Computed values

compound & space group & expt. & method & remark & cell volume per atom [Å³ per atom] \\
\hline
D022 TaAl3 & I4/mmm & volume = 15.75 Å³/atom (293 K, diffraction) & r2SCAN & - & 15.6 \\
rock salt europium(II) selenide & - & volume = 29.66 Å³/atom (diffraction) & rVV10 & - & 28.6 \\
K2Si4O9 & P63/m & volume = 12.00 Å³/atom (diffraction) & rVV10 & - & 12.3 \\
Bi4GeTe7 & P-3m1 & - & B3LYP & it relaxed far from the starting structure & 51.3 \\
KAsSe$_2$ & Cc, monoclinic & KAsSe2 (P1): volume = 30.79 Å³/atom (diffraction) & r²SCAN+D4 & - & 30.9 \\
MnGa$_4$ & Im-3m, cubic & - & B3LYP & - & 18.7 \\
KBOC (K$_3$B$_6$O$_{10}$Cl) & R3m, rhombohedral & volume = 12.91 Å³/atom (293 K, diffraction) & HSE06+D3 & - & 12.7 \\
cubic iron germanide & - & volume = 12.89 Å³/atom (diffraction) & AM05 & - & 12.1 \\
molybdenum tribromide (MoBr$_3$) & Pmmn, orthorhombic & volume = 28.70 Å³/atom (298 K, diffraction) & RPBE & it relaxed far from the starting structure & 44.9 \\
phenacite-type germanium(IV) nitride & - & - & vdW-DF3-opt2 & - & 12.5 \\
potassium telluride (K$_2$Te) & Fm-3m, cubic & volume = 46.50 Å³/atom (diffraction) & r2SCAN & - & 45.6 \\
Pd3P2S8 & P-3m1 & volume = 22.54 Å³/atom (diffraction) & MS2 & - & 24.2 \\
β-brass (CuZn) & Pm-3m & volume = 12.77 Å³/atom (diffraction) & r²SCANh & - & 12.5 \\
zircon-type LuPO4 & I41/amd & volume = 11.40 Å³/atom (diffraction) & PBE & - & 11.8 \\
ThOS & P4/nmm & volume = 17.66 Å³/atom (diffraction) & vdW-DF2 & - & 19.2 \\
dimolybdenum trisulfide (Mo$_2$S$_3$) & P2$_1$/m, monoclinic & volume = 16.48 Å³/atom (diffraction) & HSE06+D3 & - & 15.6 \\
L12 scandium trialuminide & - & - & PBE & - & 17.3 \\
CsErZnTe$_3$ & Cmcm, orthorhombic & volume = 35.01 Å³/atom (153 K, diffraction) & revTPSS & - & 35.9 \\
EuIr2Si2 & I4/mmm & volume = 16.78 Å³/atom (diffraction) & LDA & - & 16.3 \\
beta-magnesium molybdate & C2/m, monoclinic & volume = 13.23 Å³/atom (293 K, diffraction) & PBEsol & - & 13.4 \\
delta-molybdenum mononitride & P6$_3$mc, hexagonal & volume = 10.01 Å³/atom (diffraction) & B3LYP & - & 10.2 \\
copper thiocyanate (CuSCN) & Pbca, orthorhombic & volume = 16.53 Å³/atom (diffraction) & optB88-vdW & - & 16.4 \\
sursassite Mn$_2$Al$_3$Si$_3$O$_{11}$(OH)$_3$ & - & volume = 9.33 Å³/atom (diffraction) & optB86b-vdW & - & 9.2 \\
Ba2YGaTe5 & Cmc21 & volume = 34.73 Å³/atom (153 K, diffraction) & HSE06 & - & 36.1 \\
Ti3SiC2 & P63/mmc & volume = 12.06 Å³/atom (diffraction) & SCAN & - & 11.9 \\
Ba$_3$V$_4$O$_{13}$ & C2/c, monoclinic & volume = 16.68 Å³/atom (diffraction) & HSE06 & - & 17.1 \\
BaEu$_2$ZnO$_5$ & Pnma, orthorhombic & volume = 14.48 Å³/atom (diffraction) & LDA & - & 13.7 \\
C14 HfAl$_2$ & - & - & AM05 & - & 16.9 \\
fct iron platinum & - & volume = 13.70 Å³/atom (diffraction) & PET-OMat (a learned potential that was trained on PBE), at its own relaxed structure and not DFT's & - & 14.0 \\
alpha-quartz-type gallium orthoarsenate & - & volume = 13.63 Å³/atom (293 K, diffraction) & r2SCAN & - & 13.8 \\
Ruddlesden–Popper Sr$_3$Ti$_2$O$_7$ & I4/mmm, tetragonal & volume = 12.92 Å³/atom (diffraction) & MS2 & - & 12.9 \\
vacancy-ordered double perovskite Cs2SnBr6 & Fm-3m & - & BLYP & - & 44.1 \\